Calculated properties

NiZrP2 (P4/nmm)
functional: GGA-PBEsol
mean atomic volume: 14.1 A^3/atom

Co2SnGe (P21/c)
functional: MACE-MPA-0 (machine-learned potential)
mean atomic volume: 15.0 A^3/atom

BaEuH2Cl2 (Imma)
functional: r²SCAN
mean atomic volume: 21.1 A^3/atom

Ni3AuSn6 (R-3m)
functional: r²SCAN
mean atomic volume: 19.8 A^3/atom

PbHfO3 (Ima2)
functional: SevenNet-l3i5 (machine-learned potential)
mean atomic volume: 15.6 A^3/atom
measured: PbHfO3 (Pbam): volume 13.97 Å³/atom (diffraction)

AlNbC2 (R-3m)
functional: GGA-PBEsol
mean atomic volume: 10.3 A^3/atom

HfNbNiSi2 (C2/m)
functional: MACE-MPA-0 (machine-learned potential)
mean atomic volume: 15.0 A^3/atom

Y2Cu2Ga (Cmmm)
functional: GGA-PBEsol
mean atomic volume: 19.3 A^3/atom

rutile VO2 (P42/mnm)
functional: GGA-PBEsol
mean atomic volume: 9.6 A^3/atom
measured: volume 9.77 Å³/atom (diffraction)

Cs3RbCd2Pb2 (Pm)
functional: GGA-PBEsol
mean atomic volume: 44.5 A^3/atom

Zr2TiGeO8 (Imm2)
functional: SevenNet-0 (machine-learned potential)
mean atomic volume: 11.8 A^3/atom

Rh4Co4Hg4AlGa3 (P-43m)
functional: GGA-PBEsol
mean atomic volume: 14.3 A^3/atom

Nb2Te3 (C2/m)
functional: MACE-MPA-0 (machine-learned potential)
mean atomic volume: 24.5 A^3/atom

Zr4Sn4Fe2CoNi (P4)
functional: GGA-PBEsol
mean atomic volume: 17.4 A^3/atom

In4GaAs4N (I4/m)
functional: GGA-PBEsol
mean atomic volume: 19.9 A^3/atom

ScIn3Bi2O4 (Amm2)
functional: GGA-PBEsol
mean atomic volume: 18.5 A^3/atom

SnHgS2 (P-3m1)
functional: PET-OMAD-S (machine-learned potential)
mean atomic volume: 25.1 A^3/atom

Ta3Pd2 (I4/mmm)
functional: GGA-PBEsol
remark: doubtful: it relaxed to a cell whose proportions differ from the given one's by over 8%
mean atomic volume: 16.4 A^3/atom

Zr2Fe3Si (P63/mmc)
functional: GGA-PBEsol
mean atomic volume: 13.9 A^3/atom

Zr7TaC4 (P3m1)
functional: GGA-PBEsol
mean atomic volume: 16.3 A^3/atom

O′3-type Na3SbCo2O6
functional: PET-OMat-S (machine-learned potential)
mean atomic volume: 11.5 A^3/atom

VHf2Se4S2 (C2/m)
functional: r2SCAN+rVV10
mean atomic volume: 22.8 A^3/atom

Si4CSn2Ge (Cm)
functional: GGA-PBEsol
mean atomic volume: 20.5 A^3/atom

Sr2CaPbSe4 (P2/m)
functional: GGA-PBEsol
mean atomic volume: 28.5 A^3/atom